Calculated properties

formula & symmetry & method & average volume per atom [Å3/atom] & lab value \\
\hline
Ca$_4$SnS$_5$ & #139 & HSE06 & 23 & - \\
Mg$_3$V$_2$Al$_{18}$ & #227 & r2SCAN & 16 & - \\
BaYCuS$_3$ & #63 & HSE06 & 23 & - \\
Tl4V2O7 & R-3m & r²SCAN+rVV10 & 20 & Tl4V2O7 (P-3m1): volume 18.17 Å³/atom (293 K, diffraction) \\
LiZn$_4$GaO$_6$ & #21 & r2SCAN & 11 & - \\
Na$_2$Ga$_2$As$_2$O$_7$ & #147 & r²SCAN+rVV10 & 15 & - \\
Sr$_2$TiNbO$_5$S & #99 & r2SCAN & 14 & - \\
Tl$_2$NiMnO$_6$ & #146 & HSE06 & 11 & - \\